First-principles data

## CsCl-type FeAl
GGA-PBEsol results
density of states within about 0.4 eV of the Fermi energy: 1.161 states/eV per atom
spin polarization near E_F: -57.82 %
maximum local spin moment: 0.706 μ_B
measured: ordered moment = 0 μB (for Fe)

## Ti2Cr2GaS8 (Imm2, No. 44), Se-for-S substitution (next to 2 Cr, 1 Ga and 1 Ti), on 1 of 16 sublattice sites
GGA-PBEsol results
density of states within about 0.4 eV of the Fermi energy: 0.350 states/eV per atom
spin polarization near E_F: -43.26 %
total spin moment per cell: 10.2 μ_B
maximum local spin moment: 2.391 μ_B

## TaV2 Laves phase (Fd-3m, No. 227), Cd-for-vanadium substitution, on 1 of 16 sublattice sites
r2SCAN+rVV10+SOC results
density of states within about 0.4 eV of the Fermi energy: 0.850 states/eV per atom

## BaMg2AuSi (I4mm, No. 107)
rMS-RPBEl results
density of states within about 0.4 eV of the Fermi energy: 0.407 states/eV per atom

## NbWMo2Te8 (P-6m2, No. 187), S-for-Te substitution (site 1 of 4), on 1 of 32 sublattice sites
r²SCAN results
remark: doubtful: the cells may differ in a second way, such as a distortion that only some of them made, so their differences needn't come from the stated change
density of states within about 0.4 eV of the Fermi energy: 0.301 states/eV per atom

## HfNb4C3 (P63/mmc, No. 194), Zr-for-Hf substitution, Zr doping level: 25%
mBEEF results
density of states within about 0.4 eV of the Fermi energy: 0.542 states/eV per atom

## La3LuCo2Sn5 (Cm, No. 8)
r²SCAN results
density of states within about 0.4 eV of the Fermi energy: 0.702 states/eV per atom
energy of mixing ΔE_mix (reference states: Lu4Co2Sn5 and La4Co2Sn5, both in space group C2/m): 22.79 meV atom⁻¹

## CaPdSn (P31m, No. 157)
HSE results
density of states within about 0.4 eV of the Fermi energy: 0.366 states/eV per atom

## K3Ag2F7 (Ccce, No. 68), Au-for-Ag substitution, on 1 of 4 sublattice sites
vdW-DF2 results
density of states within about 0.4 eV of the Fermi energy: 0.240 states/eV per atom

## HfVS2Se2, neutral V vacancy in a sheet, 36-atom cell
r²SCAN results
density of states within about 0.4 eV of the Fermi energy: 0.346 states/eV per atom
spin polarization near E_F: 42.48 %
total spin moment per cell: 2.972 μ_B
maximum local spin moment: 1.458 μ_B

## Cs2KNiF6 (Fm-3m, No. 225)
r²SCAN results
remark: doubtful
density of states within about 0.4 eV of the Fermi energy: 0.626 states/eV per atom
spin polarization near E_F: -33.79 %

## Hf2VPtN (P4/mmm), neutral Pt vacancy, 30-atom cell
r²SCAN results
remark: doubtful: two programs disagree under PBEsol
density of states within about 0.4 eV of the Fermi energy: 0.475 states/eV per atom
maximum local spin moment: 1.293 μ_B

## Ba2Pd6SnP (R-3m, No. 166)
r²SCAN results
remark: doubtful: the average over energy may be far from the value at the Fermi level itself, and can even change the other way
density of states within about 0.4 eV of the Fermi energy: 0.367 states/eV per atom

## gamma-CuTi-type TiAg, Bi-for-Ti substitution, on 1 of 16 sublattice sites
HSE results
density of states within about 0.4 eV of the Fermi energy: 0.362 states/eV per atom

## Ti2IrNiCu2Al2 (P-4m2, No. 115), neutral Al on the Ir site, supercell size: 32 atoms
HSE results
density of states within about 0.4 eV of the Fermi energy: 0.301 states/eV per atom

## Mg2RhAl3 (R-3m, No. 166)
HSE results
density of states within about 0.4 eV of the Fermi energy: 0.298 states/eV per atom